DFT results

formula	symmetry	system	lab value	method	remark	result
Sr2VO4	-	(001) film, about 13 Å thick, with Pb for the outermost Sr	-	GGA-PBEsol	-	mean distance to the nearest neighbour 2.105 Å; height between the outermost atoms 10.17 Å; distance from a replaced site to the nearest atom of the rest of the film 2.671 Å
Ru	Fm-3m	(111) surface, 19.6 Å film	-	r²SCAN+rVV10	-	surface energy 3.04 J/m²
(010) orthorhombic AlH3 surface	Pnnm	3.7 Å film	-	LDA	-	ionization potential 6.24 eV
(10-11) rhombohedral GeBi2S2Te2 surface	R-3m	3.5 Å film	-	LDA	-	density of states within about 0.2 eV of the Fermi level 0.349 states/eV per atom
orthorhombic MgGeN2	Pna21	(010) surface, 13.3 Å film	-	GGA-PBE	-	electron affinity 3.22 eV
CoPt	R-3m	(11-20) surface, 6.6 Å film	-	PET-OMat-S (machine-learned potential)	-	surface energy 2.18 J/m²
CuInS2	P3m1	(11-20) surface, 7.9 Å film	-	PBE+D3(BJ)	doubtful: it includes the strain energy of another functional's geometry	surface energy 0.53 J/m²
orthorhombic PdSeS	Pca21	-	-	GGA-PBEsol	-	formation energy -0.29 eV per atom
tetragonal HfZrSiGeO8	I-4m2	-	-	MACE-MPA-0 (machine-learned potential)	-	bulk modulus 201 GPa
trigonal AgSbSeTe	P3m1	substitutional Cl impurity at the Se site (Cl_Se), under -2% of biaxial strain in the (0001) plane, 1 in 9	-	GGA-PBE	-	computed widest gap near the Fermi level 0.206 eV; computed gap between filled and empty levels 0.000 eV
rhombohedral GaAl3O6	R3	neutral Ga vacancy (V_Ga), 40-atom cell	-	GGA-PBEsol	-	mean outward shift of the defect site's first shell of neighbours 0.129 Å; largest shift of a host atom 0.215 Å
(010) monoclinic YTaO4 surface	P21/c	4.9 Å film	-	HSE06@PBE	-	electron affinity 2.76 eV
monoclinic MoSeTe	Cm	nanosheet, 1 layer	-	LDA	-	hole mass (harmonic mean over directions) 0.807 m_e
alpha-Mg3Sb2	-	-	a = 4.58 Å (α, hP5)	GGA-PBEsol	-	lattice constant a 4.555 Å; lattice constant c 7.181 Å
In2AlN3	Cm	-	-	PET-OMat-S (machine-learned potential)	-	formation energy -0.42 eV per atom
TiO2-II	-	substitutional Cl impurity at the O site (Cl_O), 1 in 16	-	r²SCAN	-	lattice constant a 4.638 Å; lattice constant b 5.679 Å; lattice constant c 4.960 Å; mean distance from the doped site to its 3 nearest neighbours 2.363 Å; change in volume per atom 6.206 %
(101) tetragonal Ca4SiGe surface	P4/mmm	16.4 Å film	-	PBE0@PBE	-	computed band gap 1.74 eV
zinc-blende SnGe	-	-	-	GGA-PBE	-	lattice constant a 6.220 Å
(100) theta-Al2O3 surface	-	17.2 Å film	-	PBE+D3(BJ)	-	ionization potential 7.04 eV
(001) orthorhombic Sc2AlN3 surface	Immm	9.2 Å film	-	GGA-PBE	-	electron affinity 2.38 eV
GaSnTe2	P4/mmm	neutral Ga vacancy, 32-atom cell, from the pure elements	-	r²SCAN	doubtful	formation energy 0.19 eV
trigonal Zn6P3BrCl2	P31m	-	-	PBE+D3(BJ)	-	density 3.894 g/cm³; mean distance to the nearest neighbour 2.346 Å; lattice constant a 6.862 Å; lattice constant c 6.652 Å; mean distance from Br to its 3 nearest neighbours 2.663 Å; mean distance from Cl to its 3 nearest neighbours 2.544 Å
monoclinic Si3CGe2	Cm	substitutional B impurity at the C site (B_C) (site 1 of 2), 1 in 6	-	GGA-PBEsol	-	substitution energy -0.96 eV
tetragonal Zr3Ga2	P4/mbm	-	volume = 19.94 Å³/atom (diffraction)	MACE-MPA-0 (machine-learned potential)	-	volume 20.2 Å³ per atom